Calculations on Gd2W4O15 (space group P21/c) with r2SCAN yield a single-crystal elastic constant C44 of 36.8 GPa, a single-crystal elastic constant C55 of 25.5 GPa, a single-crystal elastic constant C66 of 34.0 GPa, a single-crystal elastic constant C15 of -8.7 GPa, a single-crystal elastic constant C25 of -6.1 GPa and a single-crystal elastic constant C35 of -3.4 GPa. Calculations on Se$_6$Sn$_4$Sr (space group P1) with r2SCAN+rVV10 yield a single-crystal elastic constant C44 of 9.4 GPa, a single-crystal elastic constant C55 of 14.4 GPa, a single-crystal elastic constant C66 of 8.8 GPa, a single-crystal elastic constant C14 of -1.4 GPa, a single-crystal elastic constant C15 of 2.2 GPa and a single-crystal elastic constant C16 of -1.4 GPa. Experimentally, BaZn(BO3)F (P-6) has an optical gap of 5.56 eV (UV cut-off). Calculations on BaZn(BO3)F (space group P-6) with GW (G0W0@r2SCAN) yield a calculated direct gap E$_g$^dir of 7.18 eV, a quasiparticle residue at the top of the valence band of 0.79, a spectral weight of the quasiparticle peak at the CBM of 0.86, a calculated band gap in the presence of spin-orbit coupling of 6.43 eV and a calculated spin-orbit-corrected direct band-gap energy of 7.17 eV. Calculations on As$_2$HgKRbZn (space group P3m1) with r2SCAN+rVV10 yield a reflectivity for light of wavelength 450 nm of 34 %, a reflectivity for light of wavelength 550 nm of 32 %, a reflectivity for light of wavelength 633 nm of 27 % and a reflectivity for light of wavelength 650 nm of 27 %. With r2SCAN+rVV10, we obtain for AsSe$_2$Sn$_6$Te$_3$ (space group C2/m) a per-atom electron population of the occupied Sn(5s) states of 1.8, a mean energy of the filled tin 5s states measured from the Fermi level of -6.21 eV, a per-atom electron population of the occupied Sn(5p) states of 1.9, a per-atom electron population of the occupied As(4s) states of 1.7, a mean energy of the filled arsenic 4s states measured from the Fermi level of -10.70 eV and a per-atom electron population of the occupied As(4p) states of 3.6. Calculations on CdF$_6$Tc (space group R-3) with r2SCAN yield a volume of 14.4 Å³/atom. Calculations on inverse Heusler CoFe$_2$Ga with r2SCAN yield a Co magnetic moment of 1.54 μ_B and a Ga magnetic moment of -0.08 μ_B. With r2SCAN, we obtain for Bi6MgO4(PO4)4 (space group P-1) an electron effective mass of 1.40 mₑ.